DFT results

CHfNNb (P4/mmm) by vdW-DF-cx → mean atomic volume 11.3 Å³ per atom
AuGa (Pnma) by rVV10 → electronic density of states near the Fermi level (within about 0.2 eV) 0.240 states/eV per atom
RuTe2, (010)-oriented slab, ~13 Å thick, outermost Te replaced by S by r2SCAN meta-GGA → computed energy band gap 0.17 eV
Co2RuNi2Si10 (Imm2) by MACE-MPA-0 (machine-learned potential) → Hill-averaged shear modulus GH 46.03 GPa, modulus of elasticity (Hill average) 127.1 GPa, maximum zone-centre vibrational frequency of the computational cell 381.6 cm^-1, ν (Hill average) 0.380, aggregate compressional wave velocity VP 6.881 km/s, transverse elastic wave velocity in the polycrystal 3.023 km/s
Ag3Au (P63/mmc), (0001) surface, 4.7 Å thin film by DFT (PBEsol) → vacuum work function 4.93 eV
BrPZn2, substitutional Se on the P site in a sheet, Se doping level: 25% by DFT (PBEsol) (remark: doubtful) → vacuum work function 2.87 eV
orthorhombic NaO3Ta (Pnma) by HSE06 hybrid DFT → computed energy band gap 4.09 eV [measured: band gap 4.0 eV (perovskite, powder, solid-state synthesis at 850 °C)]
GdFeO3-type BaS3Zr by HSE06 hybrid DFT → computed Eg (direct) 1.820 eV [measured: band gap 1.96 eV (orthorhombic perovskite, single crystal, 80 K, photoluminescence)]
CNTaTi (R3m), substitutional P on the C site, 1 in every 7 substituted by r2SCAN meta-GGA → ΔE_sub 2.37 eV
In5AlSb6 (Pmm2), neutral Al-on-In antisite (site 2 of 3), 24-atom cell, from the pure elements by DFT (PBEsol) → defect formation energy -0.04 eV
hcp Cs by DFT-LDA → computed energy band gap 0.00 eV [measured: Cs (phase not stated): band gap 0 eV (metallic, no gap)]
Ge2IrNiTi2 (Pmn21), (100) surface, 7.7 Å thin film by r2SCAN meta-GGA → vacuum work function 4.51 eV
GeH (P-3m1), sheet, 2 layers by MS2 → valence band maximum below the vacuum level 5.08 eV
In2AlAs3 (P3m1), (11-20) surface, 4.3 Å film by DFT (PBE) → computed Eg (direct) 1.765 eV
FePdSi4 (R-3m), neutral vacant Fe site, 24-atom supercell, referenced to the pure elements by MACE-MPA-0 (machine-learned potential) (remark: doubtful: it relaxed to a cell whose proportions differ from the given one's by over 8%) → defect formation energy 1.79 eV
zincblende InSb, neutral Li interstitial, 32 atoms/cell by DFT (PBEsol) → computed HOMO-LUMO energy gap ΔEHL 0.000 eV
Al2AsBi (P3m1), (11-20) surface, 6.4 Å film by B3LYP → electron affinity 3.87 eV
LiO6SbSn2 (R3) by rev-vdW-DF2 → computed largest spacing between adjacent energy levels near the Fermi level 1.374 eV, computed HOMO-LUMO energy gap ΔEHL 1.374 eV
MnNaP (P4/nmm), (100) surface, 5.6 Å thin film by DFT (PBE) → electronic density of states near the Fermi level (within about 0.2 eV) 0.550 states/eV per atom, spin polarization P close to the Fermi level -43.23 %, largest on-site spin moment 2.864 μB
W4SeS7, neutral S vacancy (site 3 of 3) in a sheet, 36-atom cell, from the pure elements by DFT (PBE) (remark: doubtful: it includes the strain energy of another functional's geometry) → defect formation energy 2.93 eV
MgO (P42/mnm) by DFT-LDA → electron band mass 0.36 mₑ
ordered Hf0.75Zr0.25S2 (P2/m) by PBE+D3(BJ) → mean separation ⟨d⟩ between hafnium and its 6 closest neighbors 2.542 Å
ordered FeS0.5Se0.5 (P4mm), 2D sheet, 3 layers thick by rev-vdW-DF2 (remark: doubtful) → electronic density of states near the Fermi level (within about 0.2 eV) 0.626 states/eV per atom
Mg2O8Sn3 (P63mc), neutral vacant Mg site (4-fold site), 26 atoms/cell by r2SCAN meta-GGA → average displacement of first-nearest-neighbor atoms away from the defect site 0.181 Å, largest displacement of a host atom 0.210 Å
Sc2Te3 (R-3m), 2D sheet, 3 layers thick by vdW-DF-cx → electron band mass 0.45 mₑ
Hf4Sn2SiGeO16 (Pmmm) by DFT (PBEsol) → electron band mass 0.34 mₑ
Se (C2) by PBE+D3(BJ) → mean atomic volume 24.5 Å³ per atom [measured: Se (P21/c): volume 30.13 Å³/atom (diffraction)]
Zn3TeO6 (R3), neutral Te vacancy, 40-atom cell, from the pure elements by r2SCAN meta-GGA → defect formation energy 12.00 eV
MoSe8WZr2 (Pmm2) by rev-vdW-DF2 → electronic density of states near the Fermi level (within about 0.4 eV) 0.577 states/eV per atom, formation energy referenced to the Pmm2 phases of WMo3Se8 and WZr3Se8 50.45 meV atom⁻¹
TlAlSSe (R3m), (11-20) surface, 3.7 Å film by DFT-LDA → electron affinity 4.36 eV
Cu3Pt (Pm-3m), substitutional Ir on the Pt site, 1 in every 8 substituted by r2SCAN meta-GGA → ΔE_sub 1.21 eV
ordered Sn0.5Ge2.5N4 (R-3m) by TASK → computed largest spacing between adjacent energy levels near the Fermi level 1.846 eV, computed HOMO-LUMO energy gap ΔEHL 1.846 eV